{"compound": "BGa2NiTa3", "space_group": "Fd-3m, #227", "method": "PBE", "formation energy [eV/atom]": -0.5}
{"compound": "tetragonal lead titanate", "space_group": "P4mm, #99", "method": "PBEsol", "formation energy [eV/atom]": -2.4, "lab value": "formation enthalpy = -1194 kJ/mol, or -2.476 eV/atom (298 K, Kubaschewski's thermochemical tables)"}
{"compound": "CO2", "space_group": "P3121", "method": "PBE", "remark": "doubtful: it includes the strain energy of another functional's geometry", "formation energy [eV/atom]": -0.8}
{"compound": "GeHfNbO8Si", "space_group": "Cm, #8", "method": "MACE-MPA-0 (machine-learned potential)", "formation energy [eV/atom]": -2.6}